{"formula": "Sr4ZnTl", "sg": "P4/mmm, No. 123", "xc": "HSE06", "calculated band gap [eV]": 0.0}
{"formula": "TaV5", "sg": "Cmmm, No. 65", "xc": "r2SCAN", "calculated band gap [eV]": 0.0}
{"formula": "HfTi3S3Se5", "sg": "Pm", "xc": "HSE06+D3(BJ)", "remark": "doubtful", "calculated band gap [eV]": 0.3}
{"formula": "TiPdCoGa", "sg": "F-43m", "xc": "HSE12s", "calculated band gap [eV]": 0.0}
{"formula": "Ga2AlP2Sb", "sg": "P3m1, No. 156", "case": "3 GPa", "xc": "HSEsol", "calculated band gap [eV]": 0.6}
{"formula": "NiSn4", "sg": "I4/mmm", "xc": "HSE06", "calculated band gap [eV]": 0.0}
{"formula": "Ga3Al2PAs4", "sg": "R3m, No. 160", "case": "with the lattice vectors of In3Al2PAs4", "xc": "HSE06", "calculated band gap [eV]": 0.9}
{"formula": "CuAl2Se3I", "sg": "Cm, No. 8", "case": "8 GPa", "xc": "PBEsol", "calculated band gap [eV]": 1.2}
{"formula": "Zr2CoNi", "sg": "P2_1/m, No. 11", "case": "4 GPa", "xc": "HISS", "calculated band gap [eV]": 0.0}
{"formula": "Cs2RbAsF6", "sg": "Fm-3m, No. 225", "case": "+1.6% uniaxial strain parallel to [110]", "xc": "r2SCAN", "calculated band gap [eV]": 4.9}
{"formula": "Cu2CdSiS4", "sg": "I-42m, No. 121", "xc": "RS-DDH", "calculated band gap [eV]": 2.2, "experiment": "Cu2CdSiS4 (orthorhombic, Pmn21): band gap 2.45 eV"}
{"formula": "CdSiF6", "sg": "R-3", "xc": "PBEsol", "calculated band gap [eV]": 5.0}
{"formula": "Ga3Al2AsSb4", "sg": "Imm2", "case": "-1.5% uniaxial strain along [010]", "xc": "PBEsol", "calculated band gap [eV]": 0.2}
{"formula": "MgCd2Se3", "sg": "P-3m1, No. 164", "case": "with the lattice vectors of MgCd2S3", "xc": "r2SCAN+D3(BJ)", "calculated band gap [eV]": 0.7}
{"formula": "Ba2CdWO6", "sg": "I4/m, No. 87", "xc": "N12-SX", "calculated band gap [eV]": 4.8}
{"formula": "Mg5ZnS2Te4", "sg": "Cm, No. 8", "xc": "HSE06", "calculated band gap [eV]": 2.5}
{"formula": "Mo4WRu", "sg": "P4/mmm, No. 123", "case": "with the lattice vectors of Ta4WRu", "xc": "r2SCAN", "calculated band gap [eV]": 0.0}
{"formula": "Ta2Ti2CN", "sg": "P-3m1, No. 164", "xc": "HSE06", "calculated band gap [eV]": 0.0}
{"formula": "Hf3SnO8", "sg": "P-43m", "xc": "HSE06", "calculated band gap [eV]": 5.8}
{"formula": "HfRhCuSi2", "sg": "I-4m2, No. 119", "xc": "HSE12", "calculated band gap [eV]": 0.0}
{"formula": "Hf2ZrIn3", "sg": "Cmmm, No. 65", "xc": "r2SCAN", "calculated band gap [eV]": 0.0}
{"formula": "CrPbS2", "sg": "R-3m, No. 166", "xc": "PBEsol", "calculated band gap [eV]": 0.0}
{"formula": "Zn3N2 (trizinc dinitride)", "sg": "P6_3/mmc, No. 194", "xc": "HSE06", "calculated band gap [eV]": 0.6, "experiment": "Zn3N2 (cubic, Ia-3): band gap 1.23 eV (film)"}
{"formula": "Cu3CeBi2", "sg": "P-3m1, No. 164", "xc": "HISS", "calculated band gap [eV]": 0.0}